With PET-MAD-S 1.6 (machine-learned potential), we obtain for RuCuZn [P4/nmm] an elastic constant C44 of 117.7 GPa, a Poisson's ratio (Hill average) of 0.313, a longitudinal speed of sound in a polycrystal of 4.946 km/s, a transverse speed of sound in a polycrystal of 2.581 km/s and an elastic Debye temperature of 367.1 K.
With HSE06, we obtain for Mn3Te4 [R-3m] a net moment of 1.9 μB per atom.
With SG4, we obtain for LiCuSe [F-43m] an elastic constant C44 of 40.55 GPa, a Poisson's ratio (Hill average) of 0.282, a longitudinal speed of sound in a polycrystal of 4.577 km/s, a transverse speed of sound in a polycrystal of 2.521 km/s and an elastic Debye temperature of 333.2 K.
With r2SCAN0, we obtain for ordered Ga0.75Al0.25P0.75Sb0.25 [Amm2] (remark: doubtful: differences from other cells or methods may come from unequal k-meshes, smearings or other settings) a calculated smallest direct gap of 1.955 eV.
With PET-OMAD-S (machine-learned potential), we obtain for CaMg [Cmmm] an elastic Debye temperature of 297.1 K.
With PBEsol, we obtain for ordered HgGeP1.5Sb0.5 [C2] a bulk modulus of 66 GPa.
With optB88-vdW, we obtain for BaGe2F6 [Immm] a volume of 16 Å³ per atom.
With r2SCAN, we obtain for ordered BeS0.5Te0.5 [I-42d] (+3.6% (001) biaxial strain) a static permittivity of 8.
With PBEsol, we obtain for CsRb2InBr4 [P2/m] (+1.2% [010] uniaxial strain) (remark: without LO-TO splitting) a top optical phonon of 101 cm⁻¹.
Calculations on In4GeO8 [C2/m] with LDA yield a calculated band gap of 1.1 eV.
With HSE06, we obtain for WZnAl2 [I-4m2] (-2% biaxial strain in the (001) plane) (remark: without LO-TO splitting) a top optical phonon of 392 cm⁻¹.
With r2SCAN, we obtain for KAuSe2 [P4/mbm] (-2% (100) biaxial strain) (remark: without LO-TO splitting) a top optical phonon of 231 cm⁻¹. Experiment gives unstrained KAuSe2 (P4/mbm) a highest zone-centre phonon of 231 cm⁻¹ (far-infrared absorption).